Calculated properties

With the Bethe-Salpeter equation (on r2SCAN's bands), we obtain for KNO₃-III an Eb^BSE (lowest singlet exciton) of 4.153 eV, an energy of the first bright exciton relative to the lowest singlet exciton of 3120 meV, a splitting between the lowest singlet and the first non-dark singlet of 1835 meV and a ΔEST of 412.3 meV. Calculations on PdNb₂S₆ (C2/m, #12) with r2SCAN+rVV10 yield a solar absorptance of a flat surface of 65 %, a −ε1/ε2 at 633 nm of 0.00, a reflectance R at λ = 633 nm of 35 %, a daylight transmittance at a film thickness of 10 nm of 40 %, an absolute reflectance anisotropy between polarizations at 633 nm of 12 points and a ⟨ε2^inter⟩ (λ = 800–2500 nm) of 4.7. Calculations on LuWN3 (Pna21) with r2SCAN+rVV10 yield a static εr of 52.7. Calculations on NaMgSb (Pnma, #62) with r²SCAN yield a calculated density of 3.56 g/cc and a cohesive energy of 2.44 eV atom⁻¹. Calculations on Zr₃Nb₂Sn₄ (P6₃/mcm, #193) with a learned potential, quasi-harmonic to first order, on a structure that the potential relaxed and DFT didn't yield an αc (300 K, MLIP) of 7.6 ppm/K. Calculations on KNa(CN)₂ (R3̄m, #166) with r2SCAN+rVV10 yield a heat of formation of -0.31 eV atom⁻¹. With r2SCAN+rVV10, we obtain for TiGeTe₆ (C2/m, #12) a largest principal effective mass of holes of 5.05 m_e, a splitting between the top two valence bands at the VBM of 0.37 eV, a smallest vertical gap to the next band up among states near the conduction band edge of 0.30 eV, a closest approach in energy of the top valence band to the next lower band around the VBM of 0.16 eV and a largest effective mass of either carrier type along any direction of 5.05 m_e. Calculations on TlInSe₂ (C2/m, #12) with r2SCAN+rVV10 yield a magnetization M of 0.00 Bohr magnetons per atom. Calculations on KTa3O5F6 (P-62m) with r²SCAN yield a calculated density of 5.47 g/cc and a cohesive energy of 6.23 eV atom⁻¹. Calculations on ordered Sn₀.₅Ge₀.₅Se (P4/mmm, #123) with r2SCAN+rVV10 yield an atomic volume of 24.4 Å3/atom. Calculations on Nb₆MoPd (R3̄m, #166) with r2SCAN+rVV10 yield a mean absorption cross section per unit volume of a small sphere in water at wavelengths from 700 to 1350 nm of 2.7 μm² per μm³ and a mean absorption cross section per unit volume of a small sphere in water at wavelengths from 400 to 700 nm of 11.7 μm² per μm³. Calculations on NiVO₃ (P1̄, #2) with r2SCAN+U yield a calculated density of 5.32 g/cc and an energy above the lowest-energy combination of other phases of 14 meV/atom. Calculations on BaPtAs (P213) with r2SCAN, for the best-conducting or the mean polarisation yield a lowest plasmon energy ħω_p (highest-conductivity or averaged polarization) of 11.66 eV. With a constant relaxation time in r2SCAN with spin-orbit coupling, we obtain for Cu₂ZnSnSe₄ (Pmm2, #25) (temperature: 600, doping: 20) a CRTA Seebeck coefficient α at an n-type carrier density of 10²⁰ cm⁻³ and 600 K of -122 μV/K and a thermopower at 600 K for hole doping of 10²⁰ cm⁻³ within the constant scattering time approximation of 149 μV/K. With r2SCAN+rVV10, we obtain for Sn₅SiO₄(PO₄)₂ (P2₁, #4) an atomic volume of 15.0 Å3/atom. Calculations on Ti₃IrB₄ (Pmmm, #47) with r²SCAN yield a calculated density of 7.81 g/cc, an energy above the lowest-energy combination of other phases of 6 meV/atom, a cohesive energy of 6.81 eV atom⁻¹ and an electronic DOS g(EF) of 0.30 per eV per atom. Calculations on NaBeSb (P6₃/mmc, #194) with HSE yield a computed bandgap energy of 1.48 eV. With r2SCAN+rVV10, we obtain for PbCN₂ (Pnma, #62) an atomic volume of 15.5 Å3/atom. When PbCN2 (Pna21) is measured, the volume is 15.75 Å³/atom (diffraction). With r²SCAN, we obtain for Pb₃TiO₆ (R3, #146) (remark: without LO-TO splitting) a highest Γ-point phonon frequency of 641 cm-1. Calculations on BeAuScS₃ (P3̄m1, #164) with HSE yield a computed bandgap energy of 1.91 eV. With r2SCAN+rVV10, we obtain for Cs2S2O5 (P21/m) a calculated density of 3.86 g/cc, an energy above the lowest-energy combination of other phases of 97 meV/atom and a cohesive energy of 4.19 eV atom⁻¹. With GGA-PBEsol, we obtain for NaMo₆S₈ (R3̄, #148) a heat of formation of -0.85 eV atom⁻¹. With GGA-PBEsol, we obtain for ScMgPt2 (Fm-3m) a calculated density of 11.65 g/cc and an electronic DOS g(EF) of 0.51 per eV per atom. Calculations on TiWC₂ (R3̄m, #166) with r²SCAN yield a width of the spectral range with hyperbolic behavior of 0.00 eV, a chroma in the L*a*b* color space of 4, a lightness in CIE L*a*b* colour space of 71, a CIELAB a* of 3, a colour coordinate b* of 3 and a plasma energy (minimum over polarisation directions) of 4.90 eV.